revPBE+D3(BJ) run on NaInO2 (space group R-3m), +1% uniaxial strain along [11-20] finished: calculated direct band gap = 2.214 eV [experimental value: unstrained NaInO2 (rhombohedral delafossite, R-3m): band gap = 3.9 eV (powder, diffuse reflectance spectroscopy)]
optB88-vdW run on HgPtSi (space group F-43m) finished: density of states within about 0.2 eV of the Fermi energy = 0.462 states/eV per atom, mean carrier speed at the Fermi energy = 8.378 10⁵ m/s
PBE+D3(BJ) run on Bi₃SbTe₆ (space group R3m), (001) in-plane biaxial strain of -1% finished: E(ε) − E(0) = 1.447 meV atom⁻¹, mean in-plane stress σ∥ (positive = tensile) = -0.685 GPa
HSE06@PBE run on hafnium trisulfide (HfS₃) (space group P2₁/m), -1% axial strain in the [001] direction finished: calculated direct band gap = 2.035 eV [experimental value: HfS3 (monoclinic ZrSe3-type, P21/m): smallest direct gap = 2.3 eV (nanostructure, UV-vis-NIR absorption)]